DFT results

compound & symmetry & case & functional & result & measured \\
\hline
zincblende zinc sulfide & F-43m & (001) plane strained biaxially by -3%, remaining dimensions unchanged & DFT-PBE & calculated E_g 2.24 eV & unstrained ZnS (cubic, F-43m): band gap 3.8 eV (single crystal) \\
ScInAlN3 & P3m1 & - & DFT-PBEsol & V/N 10.7 Å³ per atom & - \\
rocksalt tin arsenide & Fm-3m & under 3 GPa pressure & WC & V/N 22.5 Å³ per atom & - \\
SrGaSnH & P3m1 & +0.8% equibiaxial strain in (0001) & DFT-PBEsol & shear modulus (VRH average) 33.00 GPa; Young's modulus E in the Hill approximation 78.33 GPa; elastic constant C11 111.1 GPa; elastic constant C12 26.09 GPa; elastic constant C13 18.89 GPa & - \\
zinc selenide & - & under 1.5 GPa pressure & PET-OMat-S (machine-learned potential) & V/N 23.0 Å³ per atom & ZnSe (F-43m) at ambient pressure: volume 22.76 Å³/atom (diffraction) \\
zinc telluride & - & (001) plane strained biaxially by -3.6%, remaining dimensions unchanged & DFT-HSE06 & calculated lowest direct bandgap 2.583 eV & unstrained ZnTe (F-43m): band gap 2.2 eV (approximate) \\
tetragonal yttrium dicarbide & - & under 3 GPa pressure & DFT-r2SCAN & ΔV/V -2.459 % & - \\
gallium arsenide & - & -3% equibiaxial strain in (001) & Tersoff (force field) & V/N 21.7 Å³ per atom & unstrained GaAs (F-43m): volume 22.59 Å³/atom (diffraction) \\
hcp strontium & P63/mmc & - & DFT-PBE & V/N 55.3 Å³ per atom & Sr (Fm-3m): volume 56.32 Å³/atom (diffraction) \\
tungsten & - & -2% equibiaxial strain in (111) & DFT-PBEsol & intrinsic resistivity at 300 K 4.8 μΩ·cm & unstrained W (bcc, Im-3m): resistivity 5.65 μΩ cm (300 K) \\
Ca3MgO4 & Pm-3m & - & DFT-PBEsol & mass per unit volume 3.408 g/cc; mean NN distance 2.333 Å; cell length a 4.666 Å; average distance between Ca and its 6 nearest neighbours 2.333 Å; average distance between Mg and its 6 nearest neighbours 2.333 Å & - \\
rocksalt calcium selenide & - & - & HSE06@PBE & calculated E_g 3.08 eV & band gap 3.85 eV \\
A15 Nb3Ga & - & - & rSCAN & density of electronic states g(E) within roughly 0.2 eV on either side of the Fermi level 1.436 states/eV per atom & - \\
MoPd3 & I4/mmm & lattice fixed to that of NbPd3 & DFT-PBE & density of electronic states g(E) within roughly 0.2 eV on either side of the Fermi level 0.859 states/eV per atom; mean Fermi velocity ⟨v_F⟩ 3.416 10⁵ m/s & - \\
zinc-blende InP & F-43m & -1.2% uniaxial strain along [110] & HSE06@PBE & calculated lowest direct bandgap 1.313 eV & unstrained InP (sphalerite, F-43m): band gap 1.35 eV (at Γ) \\
ordered Mg0.5Zn0.5F2 & I41md & - & HSE06@PBE & calculated E_g 7.26 eV & - \\